Simulation summary

| Compound | Space group | Case | Theory | Average volume per atom [Å3/atom] | experiment |
|---|---|---|---|---|---|
| NaVWO6 | P-1 | - | r²SCAN | 12.5 | - |
| K₃PO₄ | Pmmn | - | GGA-PBE | 17.6 | - |
| CoMnF4 | P2/m | - | r2SCAN+U | 12.3 | - |
| Zr3Co4Sn | I41/amd | - | r²SCAN | 16.1 | - |
| NaV₂F₆ | Pmn2₁ | - | r2SCAN+U | 12.7 | - |
| Pt2Xe3F14 | P-1 | - | r2SCAN+D4 | 19.4 | - |
| alpha-eucryptite (LiAlSiO4) | R3 | - | PBE0 | 11.2 | volume = 11.38 Å³/atom (diffraction) |
| Sr₃SiO₅ | P4/ncc | treated as non-magnetic | r²SCAN | 14.5 | Sr3SiO5 (P4/ncc): volume = 14.32 Å³/atom (diffraction) |
| Cs₂TlMoF₆ | Fm3̄m | - | r2SCAN+U | 20.9 | volume = 20.72 Å³/atom (diffraction) |
| Ru₂SnGe₂ | P4̄c2 | - | r²SCAN | 16.8 | - |
| Cu₂AlBS₄ | I4̄ | - | r2SCAN+rVV10 | 16.0 | - |
| RaAl₂Se₄ | C2 | - | HSEsol | 32.6 | - |
| Ge₂SiO₆ | C2 | - | r²SCAN | 13.2 | - |
| Pd₅Cl₁₄ | C2/m | - | r2SCAN+rVV10 | 22.9 | - |
| Ga₂Al₄O₉ | P3̄c1 | - | r²SCAN | 8.9 | - |
| CsLu₃O₅ | Cmcm | - | r2SCANh | 15.6 | - |
| V₂Mn | I4/mmm | - | r²SCAN | 12.3 | - |
| Cs₂NiCoO₄ | C2 | - | r2SCAN+U | 17.9 | - |
| SrMnSb₂ | Pnma | - | r2SCAN+rVV10 | 28.0 | - |
| (C₄H₄N₂)(C₂Cl₂) | P1̄ | - | r2SCAN+D4 | 13.2 | - |
| AlB₃O₆ | P3̄1m | - | r2SCAN+rVV10 | 7.5 | - |
| Tl₃NbS₄ | I4̄3m | - | r²SCAN | 28.9 | - |
| Rb₂CuBi | Cmcm | - | HSEsol | 36.9 | - |
| beta-Sn | I41/amd | - | GGA-PBE | 28.4 | volume = 27.05 Å³/atom (diffraction) |